Calculated properties

BaFeF4 (Cmc21)
functional: DFT (LDA)
Fe spin moment: 3.25 μ_B
measured: ordered moment 4.1 μB (for Fe, 4.2 K)

RbFeMo2O8 (P-3m1)
functional: revTPSS
Fe spin moment: 3.84 μ_B
measured: RbFeMo2O8 (P-3): ordered moment 3.9 μB (for Fe)

mullite-type Bi2Fe4O9
functional: revTPSS
Fe spin moment: 3.64 μ_B
O spin moment: 0.18 μ_B
measured: ordered moment 3.52 μB (single crystal, for Fe, 15 K, single-crystal neutron diffraction)

L12 FePd3
functional: BEEF-vdW
Fe spin moment: 3.39 μ_B
Pd spin moment: 0.35 μ_B
measured: ordered moment 3 μB (Cu3Au (L1_2) type, ordered, for Fe, extrapolated to 0 K, neutron diffraction and magnetization), ordered moment 0.42 μB (ordered, for Pd)